DFT results

compound; symmetry; system; functional; remark; result; experimental value
Y5Sc3Sb8; R-3m, rhombohedral; -; vdW-DF-C09; doubtful: it includes the strain energy of another functional's geometry; formation energy -1.14 eV/atom; -
ZrCoGa2; Cmcm; -; HSE06; -; lowest optical phonon at the zone centre (negative if imaginary) 119.0 cm⁻¹; -
YCl3 (yttrium chloride); Pmmn, orthorhombic; -; MACE-MPA-0+D3(BJ) (machine-learned potential); -; volume 27.1 Å³/atom; YCl3 (C2/m): volume = 31.05 Å³/atom (diffraction)
MgHg4S2Se3; R3m, rhombohedral; -0.75% biaxial strain parallel to (0001); PBEsol; -; volume 26.8 Å³/atom; -
1T-tantalum disulfide; P-3m1, trigonal; -; RPA@r2SCAN; -; formation energy -1.22 eV/atom; TaS2 (phase not stated): formation enthalpy = -354 kJ/mol (298.15 K)
monoclinic Ba2BiTaO6; -; -; AM05; -; calculated smallest direct gap 2.478 eV; Ba2BiTaO6 (R-3): band gap = 3.2 eV (film, 40 nm, optical absorption)
InAl5P2As4; P3m1, trigonal; at a pressure of 2 GPa; MS1; -; volume 22.6 Å³/atom; -
CaAg6Ga2; P4/mmm, tetragonal; -; MACE-MPA-0 (machine-learned potential); doubtful: it relaxed to a cell whose proportions differ from the given one's by over 8%; bulk modulus 57 GPa; -
Hf2Ta2Se7Te; Pm; -; LDA; -; density of states within about 0.4 eV of the Fermi level 0.401 states/eV per atom; -
Na2SnCl4; Cmmm, orthorhombic; constrained to the Na2SnBr4 lattice; PET-OMat-S (machine-learned potential); -; "shear modulus (Hill average) 4.11 GPa; Young's modulus (Hill average) 10.34 GPa; Poisson's ratio (Hill average) 0.259; longitudinal speed of sound in a polycrystal 2.383 km/s; transverse speed of sound in a polycrystal 1.360 km/s; elastic Debye temperature 140.6 K"; -
F (fluorine); R-3m, rhombohedral; at a pressure of 2 GPa; vdW-DF2; -; volume 12.4 Å³/atom; -
C16H22S8; P-1, triclinic; -; r2SCAN+D3(BJ); -; bulk modulus 10 GPa; -
O3-sodium cobalt oxide; R-3m, rhombohedral; +0.5% strain applied along the [1-100] axis; PBEsol; doubtful; hole mass (harmonic mean over directions) 4.330 m_e; -
Li4HF3; Pm-3m, cubic; +1.5% strain applied along the [111] axis; r2SCAN; doubtful: the differences between the cells may be largely numerical noise or rounding; electron effective mass 1.31 m_e; -
MoCoIrGe; F-43m, cubic; -; rev-vdW-DF2; -; "density of states within about 0.2 eV of the Fermi level 0.673 states/eV per atom; mean Fermi velocity 2.436 10⁵ m/s"; -
Pd2PtFe5; Cmmm, orthorhombic; -; PET-OMat-S (machine-learned potential); -; lowest optical phonon at the zone centre (negative if imaginary) 49.20 cm⁻¹; -
Ni9GeSb2; P4/mmm, tetragonal; -; PET-OMat-S (machine-learned potential); without LO-TO splitting; highest zone-center phonon 267 cm-1; -
UMo4C4; I4/m, tetragonal; -; r2SCAN; -; lowest optical phonon at the zone centre (negative if imaginary) 102.2 cm⁻¹; -
Ag2TcF6; P-3m1, trigonal; -; r2SCAN; -; volume 12.8 Å³/atom; -
ErZrCo2; Fm-3m, cubic; (110) biaxial strain, ε∥ = +3%, ε⊥ = 0; PBEsol+DMFT; -; "largest lasting moment of a d shell in the paramagnet 0.465 μB; largest instantaneous moment of a d shell 1.496 μB; mass enhancement of the quasiparticles 1.806"; -
SrY2Te4; P2/m, monoclinic; -; TASK; -; calculated smallest direct gap 1.792 eV; -
Zr2TiCo3Cu6; Fmmm, orthorhombic; -1.6% biaxial strain parallel to (001); EAM (force field); doubtful: it relaxed to a cell whose proportions differ from the given one's by over 8%; "energy relative to the unstrained cell 4.797 meV/atom; mean in-plane stress, positive in tension -3.633 GPa"; -
Hf4ScGaN2; P-6m2; -1% uniaxial strain along [1-100]; PBEsol; -; volume 16.0 Å³/atom; -
1T-titanium diselenide; -; -; LDA+SOC; -; "density of states within about 0.2 eV of the Fermi level 0.345 states/eV per atom; mean Fermi velocity 3.534 10⁵ m/s"; -
AsNO; I2_12_12_1, orthorhombic; -; HSE06; -; "density 3.857 g/cm³; mean distance to the nearest neighbour 1.729 Å; lattice constant a 4.813 Å; lattice constant b 5.116 Å; lattice constant c 7.340 Å; mean distance from the As site to its 4 nearest neighbours 1.733 Å"; -
W2Fe3As; P6_3/mmc, hexagonal; -; r2SCAN; -; "density of states within about 0.4 eV of the Fermi level 0.613 states/eV per atom; spin polarisation near the Fermi level -9.53 %; largest spin moment on one atom 2.600 μB"; -
Hf2FeAl; P4/mmm; -; PET-OMat-S (machine-learned potential); -; bulk modulus 128 GPa; -
IrCuAl2; Cmme; -2.4% uniaxial strain along [010]; PET-OMat-S (machine-learned potential); -; "energy relative to the unstrained cell 6.970 meV/atom; uniaxial stress, positive in tension -6.939 GPa"; -
C4Cl6; C2/m, monoclinic; at a pressure of 1.5 GPa; DD-RSH-CAM; -; calculated band gap 7.54 eV; -
LaNiSb; P63/mmc; +2.4% biaxial strain in the (10-10) plane; PET-OMat-S (machine-learned potential); -; "energy relative to the unstrained cell 8.835 meV/atom; mean in-plane stress, positive in tension 2.289 GPa"; -
CaCoF5; C2/m, monoclinic; -; PBEsol; -; largest spin moment on one atom 3.039 μB; -
Ag2SnCl6; R-3; -2% biaxial strain in the (0001) plane; rev-vdW-DF2; doubtful; hole mass (harmonic mean over directions) 1.800 m_e; -